First-principles data

Formula; Symmetry; Case; Theory; Remark; Result; experiment
rutile-type zirconia (001); -; 4.9 Å film; PBEsol; -; surface energy 2.17 J/m²; ZrO2 (amorphous): mean surface energy = 0.5 J/m² (surface in air, drop solution calorimetry)
Ca1 Ge1 H1 Ni1; P4/nmm, #129; -; PET-OMat-S (machine-learned potential); -; volume 15.4 Å³ per atom; volume = 15.56 Å³/atom (diffraction)
Na5CoSO2; P4/mmm; neutral B interstitial, 36-atom cell; PBE; -; "net spin moment of the cell 7 μB; largest spin moment on one atom 1.756 μB"; -
bismuth-I; -; -; optB88-vdW; doubtful; density of states within about 0.2 eV of the Fermi level 0.046 states/eV per atom; -